DFT results

Within MACE-MPA-0 (machine-learned potential), LaCuTi2O6 [P4/mmm] is found to have a volume per atom of 11.9 A^3/atom.
MgPbO3 [Pm-3m] was studied in MACE-MPA-0 (machine-learned potential), where its volume per atom equals 14.6 A^3/atom.
Within PET-OMAD-S (machine-learned potential), InGaAlAs3 [Imm2] ((100) in-plane biaxial strain of +3%) is found to have a volume per atom of 25.6 A^3/atom.
Within PET-OMat-S (machine-learned potential), TiNb2N3 [I4/mmm] (uniaxial strain ε = +1% along [110]) is found to have a volume per atom of 10.7 A^3/atom.
Within rev-vdW-DF2, Ge2Ga2Se5 [P-3m1] is found to have a volume per atom of 22.2 A^3/atom.
When unstrained In2Ge2O7 (C2/m) is measured, the volume is 12.73 Å³/atom (300 K, diffraction). pyrochlore In2Ge2O7 ((001) in-plane biaxial strain of +2%) was studied in DFT-LDA, where its volume per atom equals 10.6 A^3/atom.
Within GGA-PBEsol, Pb2ZrTiO6 [I4mm] ((001) in-plane biaxial strain of +1.5%) is found to have a volume per atom of 13.5 A^3/atom.
Experimentally, unstrained CuInSe2 (I-42d) has a volume of 24.29 Å³/atom (diffraction). chalcopyrite CuInSe2 ((110) in-plane biaxial strain of -0.5%) was studied in PET-OMAD-S (machine-learned potential), where its volume per atom equals 24.0 A^3/atom.
Sc2In3Al2N7 [R3m] (uniaxial strain ε = +1.5% along [0001]) was studied in r²SCAN, where its volume per atom equals 11.2 A^3/atom.
ordered W0.5Mo0.5N [P-3m1] (uniaxial strain ε = +0.5% along [0001]) was studied in PET-OMat-S (machine-learned potential), where its volume per atom equals 10.2 A^3/atom.
In experiments on RuSb2 (Pnnm), the volume is 21.05 Å³/atom (diffraction). Within GGA-PBE, marcasite-type RuSb2 is found to have a volume per atom of 21.9 A^3/atom.
Experimentally, C (R-3m) has a volume of 8.74 Å³/atom (diffraction). rhombohedral graphite (C) [R-3m] (initially C2/m) was studied in DFT-LDA, where its volume per atom equals 8.5 A^3/atom.
Measurements on CdTe (F-43m) find a volume of 34.01 Å³/atom (diffraction). Within PBE+D4, CdTe [P6_3/mmc] is found to have a volume per atom of 33.9 A^3/atom.
Within TPSS, Pb6S3Se2Te [P4/mmm] (0.5 GPa) is found to have a volume per atom of 28.8 A^3/atom.
When SiC (F-43m) is measured, the volume is 10.35 Å³/atom (diffraction). Within DFT-LDA, zinc-blende SiC is found to have a volume per atom of 10.2 A^3/atom.
Within rigid-ion Morse (force field), ordered Ge0.25Si0.75O2 [Immm] ((001) in-plane biaxial strain of +1.5%) is found to have a volume per atom of 8.8 A^3/atom.